Calculated properties

| crystal | space group | functional | cell volume per atom [Å3/atom] | expt. |
|---|---|---|---|---|
| In2S3 | Pm | HSE06 | 32.8 | In2S3 (R-3c): volume 21.83 Å³/atom (diffraction) |
| tetragonal V2BiSmO8 | I-4m2, No. 119 | r²SCAN | 14.2 | - |
| orthorhombic SnNi2Dy2 | Immm, No. 71 | r²SCAN | 19.6 | - |
| cubic PaCaP2 | Fd-3m, No. 227 | r²SCAN | 23.6 | - |
| rhombohedral Al2MgTe2S2 | R-3m, No. 166 | r²SCAN | 26.9 | - |
| monoclinic CuLa2 | C2/m, No. 12 | r²SCAN | 29.1 | - |
| MgRhSb | F-43m | r²SCAN | 19.9 | - |
| orthorhombic AlZrSi | Cmcm, No. 63 | r²SCAN | 16.9 | - |